Simulation summary

K2Na2PCl [Pmn21] by LDA (VWN) (remark: doubtful: the gap is so narrow that the bands may be crossed or inverted) -> theoretical E$_{g}$ 0.02 eV
Cs$_{4}$F$_{2}$ICl [P4/m] by GW (G0W0@PBE) -> theoretical E$_{g}$ 5.53 eV
InAlN2 [Pna21], (100) surface, 11.4 Å film by DFT-PBEsol -> theoretical E$_{g}$ 0.99 eV; vs observed: Al0.5In0.5N (alloy, wurtzite, P63mc): optical gap = 2.56 eV (film, sputtered on sapphire, degenerate n-type 10^20-10^21 cm-3, Burstein-Moss shifted)
TiMo$_{2}$ [Fmmm], (0 1 0) surface plane, 11.4-Å-thick slab by DFT (LDA) -> theoretical E$_{g}$ 0.00 eV
PbTaSi$_{2}$C$_{2}$Ge$_{2}$ [P2] by DFT-PBE -> theoretical E$_{g}$ 0.00 eV
InAl$_{2}$As$_{3}$ [I$\bar{4}$m2], (1 0 0) surface plane, 4.1-Å-thick slab by DFT-PBEsol -> theoretical E$_{g}$ 1.58 eV
ordered TaAs$_{0.5}$P$_{0.5}$ [Pc] by r2SCAN+rVV10 -> theoretical E$_{g}$ 0.00 eV
Pt$_{2}$Al$_{3}$ [P$\bar{3}$m1], (10$\bar{1}$0) surface plane, 3.6-Å-thick slab by DFT-PBEsol -> theoretical E$_{g}$ 0.00 eV
3R-MoSSe, freestanding sheet, 1 layer thick by DFT (LDA) -> theoretical E$_{g}$ 1.68 eV; vs observed: MoSSe (P3m1): optical gap = 1.78 eV (film, 1 layer, 0 K, photoluminescence of the neutral exciton)
CuOsO$_{3}$ [R$\bar{3}$c] by DFT (LDA) -> theoretical E$_{g}$ 0.00 eV
Sr2ZrTiO6 [Fm-3m] by B3LYP -> theoretical E$_{g}$ 4.32 eV
hexagonal yttrium oxide [P$\bar{3}$m1] by HSE06@PBE -> theoretical E$_{g}$ 5.90 eV; vs observed: Y2O3 (Ia-3): band gap = 5.6 eV (approximate)
ZrSnSe$_{2}$S$_{2}$ [P2/m], freestanding sheet, 2-layer by DFT (LDA) -> theoretical E$_{g}$ 0.00 eV
ordered In$_{0.6}$Al$_{0.4}$As [R3m], (11$\bar{2}$0) surface plane, 6.3-Å-thick slab by DFT-PBEsol -> theoretical E$_{g}$ 0.35 eV
anatase TiO2 [I41/amd] by DFT-HSE06 -> theoretical E$_{g}$ 3.61 eV; vs observed: band gap = 3.2 eV (anatase, bulk)
wurtzite indium nitride [P6$_{3}$mc], (11$\bar{2}$0) surface plane, 5.4-Å-thick slab by DFT-PBE -> theoretical E$_{g}$ 0.38 eV; vs observed: bulk InN (wurtzite, P63mc): band gap = 0.7 eV (298 K, approximate)